First-principles data

1. IrPtGe2 in Pmn21: LDA volume 15 Å³ per atom
2. Sr2SnBiP2 in P4mm: PET-OMat-S (machine-learned potential) volume 30 Å³ per atom
3. hcp Y in P63/mmc: r2SCAN+rVV10 volume 33 Å³ per atom [experimental value: volume 33.01 Å³/atom (diffraction)]
4. Sb2MnFeO6 in R3, #146: PBEsol (remark: not the ground state) volume 12 Å³ per atom